NbWCo4 (space group P-6m2, #187) by DFT-PBEsol -> E_f -0.12 eV/atom
Ni2GeSi (space group Pmn21, #31), +2% axial strain in the [100] direction by WC -> electronic DOS in a window of about ±0.2 eV centered on the Fermi energy 0.278 states/eV per atom
B2 CoFe (space group Pm-3m, #221) by revPBE -> electronic DOS in a window of about ±0.2 eV centered on the Fermi energy 0.693 states/eV per atom, average electron speed at the Fermi level 3.998 10⁵ m/s, spin polarization near the Fermi level -56.51 %, max. atomic spin moment ms 2.797 μB; vs measured: ordered moment 3.05 μB (ordered CsCl type, for Fe, approximate)
V2Nb3Ta2C7 (space group R3m), -3% uniaxial strain along [0001] by DFT-PBEsol -> electronic DOS in a window of about ±0.4 eV centered on the Fermi energy 0.402 states/eV per atom, E_strained − E_unstrained 12.37 meV atom⁻¹, uniaxial stress (+ tensile, − compressive) -13.00 GPa
La2Si2O7 (space group P21/m, #11) by DFT-r2SCAN -> E_f -3.47 eV/atom
Ti5CN4 (space group C2/m, #12) by DFT (LDA) (remark: doubtful: it includes the strain energy of another functional's geometry) -> E_f -2.02 eV/atom
NiSb2 (space group Pnnm) by DFT-PBE -> atomic volume 21.6 Å³/atom; vs measured: volume 20.95 Å³/atom (diffraction)
YAl2 (space group Fd-3m), +0.5% biaxial strain in the (001) plane by DFT-PBEsol -> electronic DOS in a window of about ±0.2 eV centered on the Fermi energy 0.599 states/eV per atom